First-principles data

r²SCAN run on BiOF (Fddd) finished: E_form = -1.94 eV/atom
GGA-PBE run on hexagonal Ni₂In (P6₃/mmc), at 4 GPa finished: a-axis lattice constant = 4.282 Å, unit-cell parameter c = 5.202 Å, density = 9.337 g/cc, mean NN distance = 2.515 Å, smallest first-neighbour distance of indium = 2.472 Å, longest In bond length in the first coordination shell = 2.793 Å [measured: Ni2In (β, NiAs type, P63/mmc) at ambient pressure: a = 4.17, c = 5.12 Å]
SevenNet-0 (machine-learned potential) run on NbAl12 (Im-3) finished: E_form = -0.14 eV/atom
rev-vdW-DF2 run on Sn₁₁Si (Cm) finished: average DOS within approximately ±0.4 eV of the Fermi level = 0.119 states/eV per atom
PET-OMAD-S (machine-learned potential) run on HgIn (R3̄m), +2.4% biaxial strain in the (0001) plane, other dimensions held finished: lowest zone-center optical phonon frequency (negative if imaginary) = 63.12 1/cm
rSCAN run on VTaGe₂Si₂ (C2) (remark: doubtful: it includes the strain energy of another functional's geometry) finished: E_form = -0.23 eV/atom
GGA-PBEsol run on Sc3InN4 (R-3m), at 10 GPa finished: (V − V0)/V0 = -4.334 %
PBE+D2 run on ScGe₂SbTe₅ (P3m1) finished: hole eff. mass (directional harmonic avg.) = 0.116 m₀
PET-OMat-S (machine-learned potential) run on PtNi₂RuAl₂ (P4mm) finished: c44 = 128.6 GPa, polycrystalline Poisson's ratio ν (Hill average) = 0.346, longitudinal wave speed cL in a polycrystal = 5.244 km s⁻¹, polycrystalline transverse sound velocity = 2.547 km s⁻¹, Debye temperature from elastic constants = 363.1 K
PET-OMAD-S (machine-learned potential) run on Hf₂Si₃C₅ (R3m) (remark: doubtful: it includes the strain energy of another functional's geometry) finished: E_form = 0.37 eV/atom
GGA-PBEsol run on ScAlIn2N4 (P2/m), -2% biaxial strain in the (001) plane finished: volume = 10.9 Å3/atom
PET-OMat-S (machine-learned potential) run on Co₃Cu (P4/mmm) finished: modulus of rigidity (Hill average) = 80.13 GPa, E_Hill = 207.8 GPa, c11 = 308.6 GPa, c12 = 72.80 GPa, c13 = 138.9 GPa, c33 = 218.6 GPa
SevenNet-0+D3(BJ) (machine-learned potential) run on MoSSe (P6̄m2), +1.5% biaxial strain in the (0001) plane finished: lowest zone-center optical phonon frequency (negative if imaginary) = 20.05 1/cm
GGA-PBEsol run on PdAu (I4/mmm) (remark: doubtful: the average over energy may be far from the value at the Fermi level itself, and can even change the other way) finished: average DOS within approximately ±0.4 eV of the Fermi level = 0.762 states/eV per atom
rev-vdW-DF2 run on YGaAl₄N₆ (Cm), +0.5% biaxial strain in the (001) plane finished: me* = 0.30 m₀
GGA-PBE run on WCu (Pmma) finished: E_form = 0.39 eV/atom
GGA-PBEsol run on CuGaSSe (Cc) finished: volume = 19.8 Å3/atom
r²SCAN run on TaIr (P4/mmm) finished: lowest zone-center optical phonon frequency (negative if imaginary) = 123.3 1/cm
GGA-PBE run on K3GaS3 (P21/c) finished: volume = 29.0 Å3/atom
PET-OMAD-S (machine-learned potential) run on ScTaCd₂As₂ (F222) (remark: without LO-TO splitting) finished: highest optical phonon frequency at Γ = 296 1/cm
GGA-PBE run on GeBi2Se2Te2 (I-4m2), at 2 GPa finished: a-axis lattice constant = 5.967 Å, unit-cell parameter c = 11.97 Å, density = 7.040 g/cc, mean NN distance = 2.932 Å, smallest first-neighbour distance of selenium = 2.954 Å, longest Se bond length in the first coordination shell = 2.984 Å
GGA-PBE run on CsInO2 (P63/mmc), at 8 GPa finished: volume = 16.2 Å3/atom
PBE+D3(BJ) run on ordered ReS₀.₅Se₁.₅ (P3m1) finished: volume = 18.3 Å3/atom
GGA-PBE run on HfO2 (P3121) finished: E_form = -3.26 eV/atom [measured: HfO2 (phase not stated): formation enthalpy = -266 kcal/mol (298 K)]
RPBE run on Mg₇Ta (Fm3̄m) (remark: doubtful) finished: average DOS within approximately ±0.2 eV of the Fermi level = 0.381 states/eV per atom
GGA-PBE run on NbCd (Pmma) finished: E_form = 0.23 eV/atom
GGA-PBEsol run on Cu₃NbTe₂S₂ (Cmm2), on the lattice of Cu3NbSe2S2 finished: hole eff. mass (directional harmonic avg.) = 0.368 m₀
MS2 run on PbBi₂Te₄, isolated sheet finished: calculated band-gap energy = 1.07 eV
r2SCAN+SOC run on SiGe3 (P3m1) (remark: doubtful: it includes the strain energy of another functional's geometry) finished: E_form = 0.02 eV/atom
GGA-PBE run on SrNbO₃ (I4/mcm), at 5 GPa finished: average DOS within approximately ±0.2 eV of the Fermi level = 0.255 states/eV per atom, enthalpy relative to the Pm3̄m phase = -7.57 meV atom⁻¹
r²SCAN run on palmierite-type strontium orthovanadate finished: volume = 14.1 Å3/atom [measured: volume = 14.10 Å³/atom (diffraction)]
GGA-PBEsol run on NbCo2Al (P4/mmm) finished: calculated band-gap energy = 0.00 eV